| compound | space group | case | experimental value | method | remark | result |
|---|---|---|---|---|---|---|
| LiNiI4 | P2/m | - | - | HSEsol | - | maximum atom-resolved spin moment 1.363 Bohr magnetons |
| PbCoS2 | P4/nmm | AFM stacking of FM (110) layers | - | GAM | doubtful | maximum atom-resolved spin moment 1.205 Bohr magnetons |
| nickel orthosilicate | Fd-3m | uniaxial strain ∥ [111]: -1.5%, transverse dimensions constant | Ni2SiO4 (Pnma): ordered moment = 2.08 μB (for Ni, the larger of two sites' moments, at 2 K, by neutron diffraction, on a powder) | HSE06 | - | maximum atom-resolved spin moment 1.710 Bohr magnetons; strain energy E_s 2.620 meV/atom; σ_uniaxial (tensile > 0) -5.700 GPa |
| K2AgMnBr6 | C2/m | AFM stacking of FM (110) layers | - | PBEsol | - | maximum atom-resolved spin moment 3.761 Bohr magnetons; energy referenced to the solution from a ferromagnetic initial guess 56.36 meV per Mn atom |
| Cs2NpBr6 | Fm-3m | - | - | PBEsol | not the ground state | maximum atom-resolved spin moment 2.950 Bohr magnetons; Voigt–Reuss–Hill shear modulus 5.53 GPa; Hill-averaged Young's modulus 14.07 GPa; elastic stiffness coefficient c11 15.72 GPa; elastic stiffness coefficient c12 7.56 GPa; elastic stiffness coefficient c44 6.78 GPa |
| iron tungstate | P-1 | cell parameters taken from CuWO4 | FeWO4 (P2/c): ordered moment = 4.75 μB (for Fe, at 30 K, by neutron diffraction, on a powder) | HSE06 | - | maximum atom-resolved spin moment 3.664 Bohr magnetons |
| Fe2Ga2S5 | P-3m1 | - | - | HSE06 | not the ground state | maximum atom-resolved spin moment 3.626 Bohr magnetons |
| Ge8H24N6NiO4 | P-1 | - | - | MN15-L | - | maximum atom-resolved spin moment 1.682 Bohr magnetons |
| molysite (ferric chloride) | - | - | ordered moment = 4.3 μB (for Fe, 4.2 K, neutron diffraction) | r2SCAN | not the ground state | maximum atom-resolved spin moment 3.990 Bohr magnetons |
| Co2CrGaO6 | R3 | - | - | PBEsol+SOC | - | maximum atom-resolved spin moment 2.534 Bohr magnetons; maximum absolute local orbital moment 0.028 Bohr magnetons |
| LiFeSn2O6 | R3 | moments aligned ↑↑↓ | - | SCAN+rVV10 | - | maximum atom-resolved spin moment 4.105 Bohr magnetons; relative energy ΔE (FM start = 0) 0.108 meV per Fe atom |
| murdochite-type Mg6MnO8 | - | -1% strain applied along the [001] axis | - | r2SCAN | - | maximum atom-resolved spin moment 2.654 Bohr magnetons |
| CaMnAs2 | I4/mmm | under 1.5 GPa | - | HSE06 | - | maximum atom-resolved spin moment 3.834 Bohr magnetons |
| rhombohedral BiFeO3 | R3c | - | ordered moment = 3.7 μB (perovskite, for Fe, neutron diffraction) | LDA | - | maximum atom-resolved spin moment 3.834 Bohr magnetons |
| U4Te3O4 | I4/mmm | - | - | PBEsol+SOC | - | maximum atom-resolved spin moment 2.072 Bohr magnetons; maximum absolute local orbital moment 1.744 Bohr magnetons |
| Cd2CrAl3O8 | R-3m | [11-20]–[0001] shear strain: +1.12% | - | HSE06 | - | maximum atom-resolved spin moment 2.904 Bohr magnetons; strain energy E_s 0.275 meV/atom; shear stress τ 0.719 GPa |
| FeInO4 | I4_1md | cell parameters taken from FeAlO4 | - | r2SCAN | - | maximum atom-resolved spin moment 2.083 Bohr magnetons |
| Sr3NiN2O | P4/mmm | -0.75% biaxial strain in the (001) plane | - | HSE06 | - | maximum atom-resolved spin moment 1.211 Bohr magnetons |
| Sr3Fe2Ge4O14 | C2 | - | - | r2SCAN | - | maximum atom-resolved spin moment 4.090 Bohr magnetons |
| Ca2VO4 | I-42d | FM | - | MS2 | - | maximum atom-resolved spin moment 0.902 Bohr magnetons; median photon energy of the optical transitions 7.569 eV |
| NaMnPO5 | P-1 | [001]–[010] shear strain: +1.5% | - | r2SCAN | - | maximum atom-resolved spin moment 2.599 Bohr magnetons; strain energy E_s 0.251 meV/atom; shear stress τ 0.434 GPa |
| ScTi2NiO6 | R3 | - | - | MS0 | - | maximum atom-resolved spin moment 1.693 Bohr magnetons |
| TiVPtTe6 | Cm | - | - | HSE06+D3(BJ) | - | maximum atom-resolved spin moment 1.899 Bohr magnetons |
| CaCr2O5 | P2_1/m | cell parameters taken from SrCr2O5 | - | r2SCAN | - | maximum atom-resolved spin moment 1.633 Bohr magnetons |
| CsMnBr3 | P63/mmc | - | ordered moment = 3.3 μB (for Mn, extrapolated to 0 K, by neutron scattering) | HISS | not the ground state | maximum atom-resolved spin moment 4.656 Bohr magnetons |
| Ba2UMnS6 | Fm-3m | - | - | PBEsol | - | maximum atom-resolved spin moment 3.604 Bohr magnetons |
| NdSCl | P4/nmm | - | - | PBEsol | - | maximum atom-resolved spin moment 2.901 Bohr magnetons |
| RuAgF6 | R-3 | -2.4% uniaxial strain along [0001] | - | r2SCAN | - | maximum atom-resolved spin moment 2.097 Bohr magnetons |
| orthorhombic neodymium gallate | - | ε_biax = +1% in the (001) plane | unstrained NdGaO3 (Pnma): ordered moment = 1.1 μB (for Nd, powder neutron diffraction) | PBEsol | - | maximum atom-resolved spin moment 2.831 Bohr magnetons; strain energy E_s 1.612 meV/atom; avg. in-plane stress (+ = tension) 2.512 GPa |
| K2CaMnV2O8 | P-3m1 | - | - | PBEsol | - | maximum atom-resolved spin moment 3.976 Bohr magnetons |
| ZrMnO4 | P2_1/c | under 6 GPa | - | LAK | - | maximum atom-resolved spin moment 2.831 Bohr magnetons |
| Hf2TiO5 | Cmc2_1 | under 4 GPa | - | r2SCAN | - | maximum atom-resolved spin moment 1.295 Bohr magnetons |